Calculated properties

GGA-PBEsol run on boron thiophosphate (BPS4) (I-4, no. 82), (100) face, film thickness 10.6 Å finished: electron affinity = 3.34 eV
GGA-PBE run on antimony trisulfide (Sb2S3), two-dimensional structure finished: lattice constant a = 3.921 Å, lattice constant b = 6.795 Å, mean distance to the nearest neighbour = 2.723 Å, height between the outermost atoms = 6.508 Å, mean distance from S to its 3 nearest neighbours = 2.755 Å
GGA-PBE run on hexagonal sodium bismuthide (P63/mmc, no. 194), (0001) face, film thickness 4.8 Å finished: theoretical smallest direct gap = 0.196 eV [measured: Na3Bi (P63/mmc): band gap = 0.36 eV (film, 1 layer, 5 K, scanning tunnelling spectroscopy)]
HSE run on Sr2NF, (11-20) film, about 8 Å thick ({110} on the underlying cubic axes), with H for the outermost F finished: theoretical smallest direct gap = 1.473 eV
r²SCAN run on CuPt (C2/m, no. 12), (100) face, film thickness 10.6 Å finished: mean distance to the nearest neighbour = 2.563 Å, distance between the film's outermost nuclei = 9.189 Å, shortest distance between two atoms = 2.523 Å
GGA-PBEsol run on BN (F-43m) finished: volume = 5.9 Å³ per atom [measured: volume = 5.91 Å³/atom (diffraction)]
GGA-PBEsol run on Cd2Ru2LaB (P4/mmm, no. 123), Ag_Ru, on 1 of 8 sublattice sites finished: density of states within about 0.4 eV of the Fermi level = 0.553 states/eV per atom
r²SCAN run on W2Ta4CN5 (Pm, no. 6), S_N (site 5 of 5), on 1 of 10 sublattice sites finished: substitution energy = 2.97 eV
MACE-MPA-0 (machine-learned potential) run on TiPt3SSe7 (P3m1), neutral Se vacancy (site 5 of 7), 36-atom cell, from the pure elements (remark: doubtful: it includes the strain energy of another functional's geometry) finished: formation energy = 1.44 eV
PBE+D3(BJ) run on Hf2ZrS5Se (Cm), sheet, 1 layer finished: theoretical band gap = 0.90 eV
r²SCAN run on α-quartz silica (P3221, no. 154), (0001) face, film thickness 5.5 Å (remark: doubtful: it includes the strain energy of another functional's geometry) finished: surface energy = 2.55 J/m² [measured: SiO2 (quartz, P3121): mean surface energy = 0.78 J/m² (powder)]
revPBE run on Pt3Se2S4, sheet (remark: doubtful: it includes the strain energy of another functional's geometry) finished: energy of mixing from PtSe2 and PtS2 as such sheets = 5.046 meV/atom
MEAM (force field) run on L10 NiPd finished: lowest optical phonon at the zone centre (negative if imaginary) = 172.2 cm⁻¹
DFT-LDA run on sodium hydrosulfide (NaHS) (P21/m, no. 11), (110) face, film thickness 8.7 Å finished: electron affinity = 2.00 eV
rev-vdW-DF2 run on antifluorite diiridium phosphide, (111) face, film thickness 9.7 Å finished: work function = 5.28 eV
GGA-PBE run on AlGaCu, (110) surface slab, ~8 Å thick finished: work function = 4.63 eV